Simulation summary

Within r2SCAN with HSE06 band edges, a nickel-for-magnesium substitution (Ni_Mg) in HgMg3O4 (Cmmm) (site 2a at 0 0 0, in equilibrium with the phases into which the crystal would decompose) is found to have a formation energy at the VBM for charge state +1 of -1.14 eV and a formation energy at the VBM for charge state 0 of 0.20 eV.
Experimentally, Cu2SiS3 (Cc) has a band gap of 2.56 eV (powder). Within GW (G0W0@r2SCAN), monoclinic Cu2SiS3 is found to have a calculated electronic band gap of 2.44 eV.
CdAuCe (P-62m) was studied in r²SCAN, where its lowest-energy plasmon equals 8.87 eV.
Within r2SCAN+rVV10, RhBa4 (P2/m) is found to have a bare plasma frequency ωpl of 2.63 eV, a root mean square (RMS) electron velocity on the Fermi surface of 4.15 ×10⁵ m/s, a product of electrical resistivity ρ and carrier mean free path λ of 30.6 ×10⁻¹⁶ Ω m², a lowest plasma frequency ωp of 2.43 eV, a ħω_p (max) of 2.77 eV and a resistivity scaling figure of merit ρλ for the best axis of 28.0 ×10⁻¹⁶ Ω m².
A molybdenum-for-vanadium substitution (Mo_V) in WV2O8 (Cm) (site 2a at 0.38 0 0.21, in the growth that favours it most) was studied in r2SCAN with HSE06 band edges (remark: further charges may be stable), where its formation energy at the VBM for charge state +1 equals -2.60 eV.
Interstitial Cr in zinc-blende CdS (F-43m) was studied in DD-RSH-CAM (remark: further charges may be stable), where its ε(2+/+) − Ev equals 1.77 eV and its Ec − ε(2+/+) equals 0.92 eV.
As measured, TiAg (P4/nmm) has a formation enthalpy of -3.199 kJ/mol (powder, direct synthesis calorimetry). B11 TiAg (P4/nmm) was studied in r2SCAN0, where its ΔHf equals -0.01 eV/atom.
Within HSE, a tungsten-for-germanium substitution (W_Ge) in a-Ge33.33O66.67 (at.%) (remark: this method failed its lab check; a learned potential made the glass) is found to have a standard deviation over sites of the 0/-1 transition level above the valence band edge of 0.34 eV.